DFT (LDA) run on FeSi-type RuSi [P213], (001) surface, 4.7 Å film finished: work function = 4.89 eV
DFT (PBE) run on β-Ga2O3 [No. 12] finished: volume = 11.1 Å³ per atom [measured: volume = 10.44 Å³/atom (273 K, diffraction)]
PBE0+D4 run on ZnMgO2 [No. 8], neutral V_O center (site 2 of 8), 32-atom simulation cell finished: calculated widest gap near the Fermi level = 2.958 eV, calculated gap between filled and empty levels = 2.958 eV [measured: Mg0.5Zn0.5O (alloy): band gap = 4.5 eV (film, metastable solid solution)]
DFT (PBEsol) run on Al9Pt2 [No. 14], (001) slab, 13.2 Å slab finished: mean distance to the nearest neighbour = 2.520 Å, distance between the film's outermost nuclei = 12.81 Å, shortest distance between two atoms = 2.424 Å
DFT (PBEsol) run on NbTaO5 [No. 10], H_O center (site 2 of 6), site fraction 1/20 finished: net spin moment of the cell = 1 μB, largest spin moment on one atom = 0.110 μB
HSE06@PBE run on Li2BiNbO6 [R-3], (11-20) surface, 5.1 Å film finished: electron affinity = 5.14 eV
HSE03 run on beta-Y2Si2O7, (110) slab, 5.4 Å slab finished: electron affinity = 2.02 eV
RPBE run on Mg4Ca2AsN3 [No. 1], La_Ca center (5-fold site), site fraction 1/6 finished: calculated gap between filled and empty levels = 0.000 eV
DFT (r2SCAN) run on InGaAsSb [R3m], (11-20) surface, 4.4 Å film finished: calculated smallest direct gap = 1.769 eV
rSCAN run on GaInSSe [No. 160] (remark: doubtful: it includes the strain energy of another functional's geometry) finished: formation energy = -0.70 eV per atom
LDA (VWN) run on BiSbTe3 [R3m], sheet, 1 layer finished: calculated band gap = 0.76 eV
DFT (PBE) run on ZrAlN2 [P-3m1] finished: formation energy = -1.13 eV per atom
rev-vdW-DF2 run on TiZnAs2S8 [No. 5] finished: volume = 22.3 Å³ per atom
DFT (PBEsol) run on CrCuO2 [No. 12], In_Cr center, site fraction 1/8 finished: lattice constant a = 5.070 Å, lattice constant b = 3.002 Å, lattice constant c = 5.963 Å, mean distance from the doped site to its 6 nearest neighbours = 2.143 Å, change in volume per atom = 3.980 %
AM05 run on Ga3AsSb2 [No. 119], (100) slab, 6.3 Å slab (remark: doubtful) finished: work function = 4.47 eV
PET-OMAD-S+D3(BJ) (machine-learned potential) run on 2H-WS2, atomically thin sheet, 3 layers thick finished: cleavage energy = 0.96 J/m²